Experimentally, AlPO4 (berlinite (α-quartz type), P3121) at ambient pressure has a = 4.942, c = 10.97 Å (298 K, X-ray diffraction). Experimentally, AlPO4 (berlinite, P3121) at ambient pressure has a density of 2.618 g/cm³ (calculated from X-ray cell).
Task: estimate the DFT-PBEsol result for berlinite (AlPO4) (space group P3121) (pressurized to 10 GPa).
Answer: cell length a 4.572 Å, c-axis length 10.62 Å, calculated density 3.162 g/cc, mean NN distance 1.573 Å, shortest Al–neighbor distance in the first coordination shell 1.737 Å and longest Al–X distance (X = first-shell neighbor) 1.758 Å

Task: estimate the DFT-PBEsol result for Ba2SnTiO6 (space group P4/mmm) ((110) biaxial strain, ε = +0.5%).
Answer: volume per atom 13 Å³ per atom

Experiment gives Ge (P43212) a volume of 20.45 Å³/atom (diffraction).
Task: estimate the DFT (LDA) result for Ge-III.
Answer: volume per atom 20 Å³ per atom

Q: What does DFT-PBE give for MgCd2ZnTe4 (space group Cm) (uniaxially strained by -1% along [001])?
A: The hole eff. mass (directional harmonic avg.) is 0.219 m₀, the total energy per atom referenced to zero strain is 0.490 meV atom⁻¹ and the σ_uniaxial (tensile > 0) is -0.408 GPa.

Task: estimate the DFT-r2SCAN result for monoclinic CoSb2 (space group P21/c).
Answer: electronic density of states near the Fermi level (within about 0.4 eV) 0.201 states/eV per atom

Q: What does DFT-HSE06 give for SiC3 (space group P-4m2) (under biaxial strain of +4.5% in the (001) plane, other dimensions fixed)?
A: The computed band gap is 2.6 eV.

Q: What does DFT-r2SCAN give for Cs4Ge3S3 (space group Fmm2) (pressurized to 1 GPa)?
A: The volume per atom is 35 Å³ per atom.

Q: What does DFT (LDA) give for MgCdZn2O4 (space group Amm2) (remark: doubtful: it includes the strain energy of another functional's geometry)?
A: The ΔHf is -1.8 eV per atom.